Calculated properties

* silver manganese arsenide Ag7MnAs4 (P-42m): MACE-MPA-0 (machine-learned potential) energy of formation 0.11 eV per atom
* tungsten chromium nitride WCrN2 (P3m1): DFT (LDA) (remark: doubtful: it includes the strain energy of another functional's geometry) energy of formation -0.74 eV per atom
* scandium yttrium aluminum oxide ScYAl2O6 (I-42m): DFT (LDA) energy of formation -3.59 eV per atom
* thorium iron nitride Th2FeN3 (Immm): MACE-MPA-0 (machine-learned potential) energy of formation -1.35 eV per atom
* spinel cadmium gallium oxide (Fd-3m): WC (remark: doubtful: it includes the strain energy of another functional's geometry) energy of formation -1.75 eV per atom [experiment: formation enthalpy = -1355 kJ/mol (298 K)]
* C2SiTi (R3m): DFT-PBEsol energy of formation -0.09 eV per atom
* As5In4NSbSc (P3m1): DFT (LDA) (remark: doubtful: it includes the strain energy of another functional's geometry) energy of formation -0.08 eV per atom
* Mn-Fe-Co compound Mn2FeCo (P4/mmm): DFT-PBE energy of formation 0.04 eV per atom
* Pd-Pt-Zn compound PdPtZn2 (P4/mmm): DFT (LDA) (remark: doubtful: it includes the strain energy of another functional's geometry) energy of formation -0.51 eV per atom
* CdZn6O7 (C2/m): MACE-MPA-0 (machine-learned potential) energy of formation -1.37 eV per atom
* Zn5SeTe4 (Imm2): DFT (LDA) energy of formation -0.30 eV per atom
* tin molybdenum sulfide SnMoS4 (P3m1): rev-vdW-DF2 energy of formation -0.53 eV per atom
* NbTe2 (P63/mmc): r2SCAN+rVV10 energy of formation -0.53 eV per atom
* tantalum molybdenum nitride TaMoN2 (P-6): DFT-PBE energy of formation -0.61 eV per atom
* platinum cobalt silicide PtCoSi (F-43m): MACE-MPA-0 (machine-learned potential) energy of formation -0.12 eV per atom
* Sr2RuBiO6 (Fm-3m): DFT-r2SCAN (remark: not the ground state; doubtful: it includes the strain energy of another functional's geometry) energy of formation -2.00 eV per atom
* scandium indium nitride Sc2InN3 (P-3m1): LAK (remark: doubtful: it includes the strain energy of another functional's geometry) energy of formation -1.35 eV per atom
* C2Hf2N3Ti3 (Imm2): DFT-r2SCAN energy of formation -1.63 eV per atom
* ordered Ge0.5Si2.5N4 (I-4): DFT-PBEsol energy of formation -1.01 eV per atom
* ordered Sc2Se0.75Te0.25 (P3m1): PET-OMAD-S (machine-learned potential) (remark: doubtful: it includes the strain energy of another functional's geometry) energy of formation -0.95 eV per atom
* lanthanum titanium gallium sulfide La2TiGaS6 (Fm-3m): DFT-PBE (remark: doubtful: it includes the strain energy of another functional's geometry) energy of formation -1.32 eV per atom
* Sr2ZrTiO6 (I4/m): DFT-PBE energy of formation -3.23 eV per atom
* yttrium scandium nitride YScN2 (P4/mmm): rSCAN energy of formation -2.04 eV per atom
* Rh-Ni-Cu-Al compound RhNiCuAl3 (Amm2): DFT-r2SCAN energy of formation -0.70 eV per atom
* SeTe2Zn3 (P-3m1): MACE-MPA-0 (machine-learned potential) energy of formation -0.27 eV per atom
* Ni-Au-Sn compound Ni5AuSn2 (Amm2): PET-OMat-S (machine-learned potential) energy of formation -0.11 eV per atom
* spinel CdCr2Se4 (Fd-3m): DFT-PBEsol energy of formation -0.50 eV per atom
* barium calcium tin oxide BaCaSn2O6 (Fm-3m): DFT (LDA) energy of formation -2.52 eV per atom
* ordered CrP0.5Sb0.5 (P-6m2): DFT-PBE (remark: not the ground state) energy of formation -0.07 eV per atom
* barium zirconium niobium oxide Ba3ZrNb2O9 (Cmmm): SevenNet-0 (machine-learned potential) energy of formation -2.94 eV per atom
* rubidium sodium oxide RbNaO (P4/nmm): revPBE+D3(BJ) energy of formation -0.84 eV per atom
* alpha-trisilicon tetranitride: PBE+D3 (remark: doubtful: it includes the strain energy of another functional's geometry) energy of formation -1.25 eV per atom [experiment: formation enthalpy = -1.227 eV/atom (powder, 298.15 K, fluorine combustion calorimetry)]